Computed values

| compound | symmetry | case | theory | remark | net magnetic moment [μB/atom] | experiment |
|---|---|---|---|---|---|---|
| L10 NiFe | P4/mmm | - | DFT-PBEsol | - | 1.6 | Fe0.5Ni0.5 (alloy, Fm-3m): saturation moment per atom 1.65 μB (magnetisation) |
| GdPt₃ | Pm3̄m, No. 221 | - | DFT-PBEsol | - | 1.8 | - |
| HfVTe₄ | P2/m, No. 10 | - | PBE+D3(BJ) | - | 0.2 | - |
| (101) KNi₂S₂ surface | I4/mmm, No. 139 | 7.3 Å film | DFT-PBE | doubtful | 0.2 | - |
| Cr₂TaNbO₈ | C222, No. 21 | - | DFT-PBEsol | - | 0.5 | - |
| (110) Fe₃CoB₂ surface | Fmm2, No. 42 | 7.2 Å film | DFT (LDA) | - | 1.1 | - |
| TiClF | P6₃/mmc, No. 194 | - | DFT (LDA) | - | 0.2 | - |
| (001) pseudobrookite ferric titanate surface | - | 5.1 Å film | DFT-PBE | not the ground state | 0.9 | - |
| Fe₃Ni₅ | P2/m, No. 10 | - | LDA (VWN) | - | 1.3 | - |
| (001) MoFe₂B₄ surface | Immm, No. 71 | 18.8 Å film | DFT-PBEsol | - | 0.3 | - |
| (110) Fe₂CoNi surface | Pmmm, No. 47 | 8.1 Å film | DFT (LDA) | - | 1.8 | - |
| (001) Cr3S4-type tricobalt tetraselenide surface | - | 10.7 Å film | DFT-PBE | - | 0.2 | - |
| CoAu | P4/mmm, No. 123 | - | TPSS | - | 0.9 | - |
| Pd2Ni3 | C2/m | - | DFT (LDA) | - | 0.5 | - |
| Fe₃Ni₂ | - | (0001)-oriented film, about 8 Å thick ({111} on the underlying cubic axes), with Ru for the outermost Fe | DFT-PBE | - | 1.8 | - |
| Mn2SeTe | R3m | (11-20) surface, 8.5 Å film | DFT-r2SCAN | not the ground state | 2.5 | - |
| beta-FeB | Pnma | (001) surface, 6.0 Å film | DFT-PBE | - | 0.9 | - |
| (110) Mn₂CoNi surface | P4/mmm, No. 123 | 4.0 Å film | PW91 | - | 2.2 | - |
| MgFe2O3 | - | (001) film, about 13 Å thick | WC | - | 1.3 | - |
| (110) VNiSi surface | F4̄3m, No. 216 | 9.6 Å film | DFT-PBEsol | - | 0.0 | - |
| GeCr₂SiTe₆ | R3, No. 146 | two-dimensional (2D) nanosheet, 2 layers | rVV10 | - | 0.6 | - |
| Mn₃Sn | P6₃/mmc, No. 194 | - | DFT-PBEsol | - | 1.3 | - |
| RuFe₂Ni | P4/mmm, No. 123 | - | DFT-r2SCAN | - | 1.9 | - |
| VSnSe₄ | P2/m, No. 10 | two-dimensional (2D) nanosheet, 1 layer | DFT (LDA) | - | 0.2 | - |